PBEsol+D3(BJ) predicts that wurtzite indium monophosphide has a mean atomic volume of 25 Å3/atom. When InP (F-43m) is measured, the volume is 25.41 Å³/atom (diffraction).

HSE06@PBE gives MgCd2Te3 (space group P3m1, trigonal) (-1% biaxial strain in the (0001) plane) a theoretical minimum direct energy gap of 1.913 eV.